{"compound": "orthorhombic GeHfO4", "space_group": "Cmmm", "experiment": "GeHfO4 (I41/a): bulk modulus 242 GPa", "method": "SevenNet-l3i5+D3(BJ) (machine-learned potential)", "compression modulus [GPa]": 219}
{"compound": "wurtzite BrLi", "space_group": "P6_3mc", "experiment": "BrLi (NaCl structure, Fm-3m): bulk modulus 23.8 GPa (298 K, adiabatic)", "method": "r²SCAN+D3(BJ)", "compression modulus [GPa]": 23}
{"compound": "cubic Ag7Li", "space_group": "Fm-3m", "method": "MACE-MPA-0 (machine-learned potential)", "compression modulus [GPa]": 73}
{"compound": "sphalerite-type CdTe", "experiment": "bulk modulus 42 GPa (cubic ZnS type, mean cation polyhedral modulus, equals crystal's by symmetry)", "method": "DFT-PBE", "compression modulus [GPa]": 35}
{"compound": "trigonal Al3As2P", "space_group": "P3m1", "method": "DFT (LDA)", "compression modulus [GPa]": 79}
{"compound": "orthorhombic CdMgO4Zn2", "space_group": "Amm2", "method": "MACE-MPA-0+D3(BJ) (machine-learned potential)", "compression modulus [GPa]": 102}
{"compound": "hexagonal GeSi", "space_group": "P6_3/mmc", "method": "GFN1-xTB (tight binding)", "compression modulus [GPa]": 105}
{"compound": "tetragonal HfO6SrTi2", "space_group": "P4/mmm", "method": "DFT-PBEsol", "compression modulus [GPa]": 196}
{"compound": "tetragonal I4Li2Mg", "space_group": "P-42m", "method": "PET-OMAD-S (machine-learned potential)", "compression modulus [GPa]": 10}
{"compound": "rhombohedral GaIn4N5", "space_group": "R-3m", "method": "MACE-MPA-0 (machine-learned potential)", "compression modulus [GPa]": 177}
{"compound": "orthorhombic B4Co2FeNi", "space_group": "Amm2", "method": "PET-OMat-S (machine-learned potential)", "compression modulus [GPa]": 279}
{"compound": "trigonal BInSb2", "space_group": "P3m1", "method": "PET-OMat-S (machine-learned potential)", "compression modulus [GPa]": 45}
{"compound": "cubic AsAu3", "space_group": "Pm-3m", "method": "DFT-PBE", "compression modulus [GPa]": 120}
{"compound": "Cd3PSb", "space_group": "Cmme", "method": "PET-OMAD-S (machine-learned potential)", "compression modulus [GPa]": 40}
{"compound": "rhombohedral PbSi6Sn", "space_group": "R3m", "method": "GFN1-xTB (tight binding)", "compression modulus [GPa]": 46}
{"compound": "cubic AgF3Rb", "space_group": "Pm-3m", "system": "initial space group I4/mcm", "method": "DFT-PBE", "compression modulus [GPa]": 56}
{"compound": "L12 Pt3Sn", "space_group": "Pm-3m", "method": "DFT-PBEsol", "compression modulus [GPa]": 231}
{"compound": "epsilon-ZrH2", "space_group": "I4/mmm", "experiment": "bulk modulus 119 GPa (body-centred tetragonal, powder, synchrotron X-ray diffraction in diamond anvil cell)", "method": "DFT-PBE", "compression modulus [GPa]": 132}
{"compound": "open-framework Si (Si24)", "space_group": "Cmcm", "experiment": "bulk modulus 91 GPa (powder, synchrotron X-ray diffraction in a diamond anvil cell)", "method": "EDIP (force field)", "compression modulus [GPa]": 92}
{"compound": "monoclinic GeNiPd3Si3", "space_group": "Pm", "method": "SevenNet-l3i5 (machine-learned potential)", "compression modulus [GPa]": 154}
{"compound": "hexagonal CrSe4W", "space_group": "P-6m2", "method": "rev-vdW-DF2", "compression modulus [GPa]": 49}
{"compound": "monoclinic HfNTi", "space_group": "Pm", "method": "PET-OMat-S (machine-learned potential)", "compression modulus [GPa]": 192}
{"compound": "trigonal Ga3InSe4", "space_group": "P3m1", "method": "PET-MAD-S 1.6+D3(BJ) (machine-learned potential)", "compression modulus [GPa]": 32}
{"compound": "monoclinic Hg5S3Se2", "space_group": "Cm", "method": "Stillinger-Weber (force field)", "compression modulus [GPa]": 61}